Calculated properties

Compound & Space group & System & Theory & Remark & Result & experimental value \\
\hline
Rb$_3$CsC$_4$O$_4$ & Amm2, #38 & - & PBEsol & - & formation energy -0.86 eV per atom & - \\
MAX-phase GaTa$_2$C & - & Ir dopant on a Ta site (IrTa), on 1 of 16 sublattice sites & MACE-MPA-0 (machine-learned potential) & - & ΔE$_{sub}$ 2.12 eV & - \\
W$_4$V$_2$CN$_5$ & P3m1, #156 & - & MS-B86bl & - & density of states within about 0.4 eV of the Fermi energy 0.359 states/eV per atom & - \\
PbZrO$_3$ (PZO) & P2$_1$/c, #14 & - & r2SCAN & - & a-axis length 7.128 Å; unit-cell edge length b 5.564 Å; unit-cell edge length c 7.652 Å & - \\
Cs$_2$SnCl$_6$ (cesium tin(IV) chloride) & P-3m1, #164 & - & r2SCAN+SOC & - & V/N 31.5 A^3/atom & Cs2SnCl6 (Fm-3m): volume = 30.97 Å³/atom (diffraction) \\
In$_2$Se (indium(I) selenide) & P6$_3$/mmc, #194 & (0001) facet, 5.6 Å thick film & r2SCAN & - & surface energy 0.18 J/m2 & - \\
Mg5Zr4 & I4/mmm & - & r2SCAN+SOC & doubtful: it includes the strain energy of another functional's geometry & formation energy 0.01 eV per atom & - \\
Mn(dca)2 & P4$_{2}$/mnm & - & r2SCAN+rVV10 & not the ground state & formation energy 0.15 eV per atom & - \\
Ta2VMo3 & P4/mmm & (101) surface, 11.9 Å film & r2SCAN+SOC & - & density of states within about 0.2 eV of the Fermi energy 0.864 states/eV per atom & - \\
VPd & Pnma & (110) surface, 3.9 Å film & r2SCAN & doubtful: the cells may be in different spin or electronic states, so their differences needn't come from the stated change & density of states within about 0.2 eV of the Fermi energy 1.092 states/eV per atom & - \\
Sn$_6$S$_2$SeTe$_3$ & C2/m, #12 & (010) facet, 12.9 Å thick film & BEEF-vdW & doubtful: it includes the strain energy of another functional's geometry & surface energy 0.18 J/m2 & - \\
Sn$_3$TiS$_8$ & P3m1, #156 & As dopant on a S site (AsS) (site 6 of 8), on 1 of 24 sublattice sites & HSE06+D3(BJ) & doubtful: the k-mesh, or the interpolation on it, may be too coarse & calculated widest DOS gap near the Fermi level E$_F$ 0.879 eV; M$_{tot}$ per cell 0.000 μ_B; largest on-site spin moment 0.000 μ_B & - \\
Cu2ZnAl2 & P2/c & Ga substituting for Zn, 1 in 6 & HSE06 & - & density of states within about 0.4 eV of the Fermi energy 0.185 states/eV per atom & - \\
yuanjiangite (SnAu) & - & Ni dopant on an Au site (NiAu), on 1 of 16 sublattice sites & LDA & doubtful & density of states within about 0.4 eV of the Fermi energy 0.338 states/eV per atom & - \\
VN (vanadium nitride) & I4$_1$md, #109 & (110) facet, 5.6 Å thick film & LDA & - & work function 3.67 eV & VN (Fm-3m): work function = 3.56 eV \\
InI$_2$ (indium diiodide) & Pnna, #52 & - & PBEsol & - & V/N 41.1 A^3/atom & volume = 42.98 Å³/atom (diffraction) \\
NiCu8Al3 & C2 & Au substituting for Cu (site 5 of 5), 1 in 32 & r2SCAN+SOC & - & density of states within about 0.4 eV of the Fermi energy 0.340 states/eV per atom & - \\
Ta7Ni6 & R-3m & Nb substituting for Ta (15-fold site), 1 in 28 & HSE06 & - & density of states within about 0.4 eV of the Fermi energy 0.626 states/eV per atom & - \\
BiBa$_2$KO$_5$ & Immm, #71 & N dopant on an O site (NO) (next to 1 Bi), on 1 of 20 sublattice sites & vdW-DF-C09 & doubtful: it includes the strain energy of another functional's geometry & ΔE$_{sub}$ 4.54 eV & - \\
AcLi$_2$BS$_4$ & I-42m, #121 & (100) facet, 6.3 Å thick film & r2SCAN & - & surface energy 0.75 J/m2 & - \\
Sc$_5$GeS$_4$ & I4/m, #87 & (110) facet, 11.7 Å thick film & PBEsol & - & work function 2.78 eV & - \\
CaBa$_2$TeO$_6$ & - & film, in (110) orientation,, thickness ≈ 12 Å & HSE06 & - & ionisation energy 6.41 eV & - \\
Cu$_2$LuLaO$_5$ & Cm, #8 & - & N12 & doubtful: it includes the strain energy of another functional's geometry & enthalpy of mixing ΔH$_{mix}$ from the C2/m end members La$_2$Cu$_2$O$_5$ and Lu$_2$Cu$_2$O$_5$ 11.52 meV atom⁻¹ & - \\
In$_4$Co$_2$La$_3$ & P3, #143 & Hg dopant on an In site (HgIn) (next to 3 In and 6 La), on 1 of 12 sublattice sites & LDA & doubtful: it includes the strain energy of another functional's geometry & ΔE$_{sub}$ -0.29 eV & - \\